DFT results

Calculations on Be3Tc (P4/mmm, tetragonal) with DFT-r2SCAN yield a bulk modulus B of 181 GPa.
With DFT-r2SCAN, we obtain for AgSr (Pnma, orthorhombic) a bulk modulus B of 30 GPa.
Calculations on Ni2Gd2O5 (P4/mmm, tetragonal) with r²SCAN+U yield a bulk modulus B of 149 GPa.
With r²SCAN+rVV10, we obtain for Sb2TeSe2 (R-3m, rhombohedral) a bulk modulus B of 34 GPa.
Calculations on NaAg7Cr8Hf8S32 (Fmm2) with DFT-r2SCAN yield a bulk modulus B of 79 GPa.
With r²SCAN+rVV10, we obtain for Tl3NbSe4 (I-43m) a bulk modulus B of 26 GPa.
Calculations on Cu2La2O5 (Pbam, orthorhombic) with DFT-r2SCAN yield a bulk modulus B of 136 GPa.
As measured, Zn2GeO4 (R-3) has a bulk modulus of 117.8 GPa (powder, 295 K, synchrotron X-ray diffraction in a diamond anvil cell). Calculations on zinc orthogermanate (Pnma, orthorhombic) with r²SCAN+rVV10 yield a bulk modulus B of 60 GPa.